DFT-HSE06 predicts that MgO2 (Pa-3) (-1.5% biaxial strain in the (001) plane, other dimensions held) has a computed band gap E_g of 6.4 eV. In experiments on MgO2 (Pa-3), the optical gap is 4.41 eV (nanostructure, UV-Vis absorption). PET-OMat-S (machine-learned potential) predicts that ordered K₁.₅Rb₀.₅AgBi (No. 6) has a mean atomic volume of 38 A^3/atom. PBE0 predicts that SrBi₂O₆ (No. 162) has a computed smallest valence-to-conduction band gap at the same k-point of 3.616 eV. HSE06+D3 predicts that LiH₃SO (No. 12) (remark: doubtful: the cell and its end members may not have kept one structure) has a ΔH_mix relative to LiH₃O₂ (C2/m) and LiH₃S₂ (C2/m) of 87.34 meV per atom. DFT-PBEsol gives TiHf₂V (No. 216) a computed band gap E_g of 0.0 eV. DFT-PBEsol gives MnPd₅P (No. 123) a lowest optical phonon frequency at Γ (imaginary shown as negative) of 91.17 cm^-1. DFT-PBEsol gives ordered Ba₀.₅Sr₀.₅PbO₃ (No. 121) (remark: doubtful: the cell and its end members may not have kept one structure) a ΔH_mix relative to BaPbO₃ (I4/mcm) and SrPbO₃ (I4/mcm) of 0.602 meV per atom. DFT-r2SCAN gives Li₂GeSe₂Te (No. 44) (+3% (001) biaxial strain) (remark: doubtful) a static relative permittivity of 9.